First-principles data

According to PBE+D3(BJ), a 2D sheet of W3S5Te (space group Cm) (2 layers) (remark: doubtful) has an EA of 3.30 eV. At the optB86b-vdW level, a (100) slab of beta-gallium oxide (17.9 Å film) shows an EA of 4.91 eV. Experiment gives the (100) surface of Ga2O3 (C2/m) an electron affinity of 4 eV (single crystal, (100) face, photoemission spectroscopy). At the HSE06@PBE level, a (100) slab of In2SeS (space group Pmn21) (4.1 Å film) shows an EA of 4.33 eV. At the WC level, the (100) surface of TiSiO4 (space group Cmmm) (6.3 Å film) shows an EA of 4.72 eV.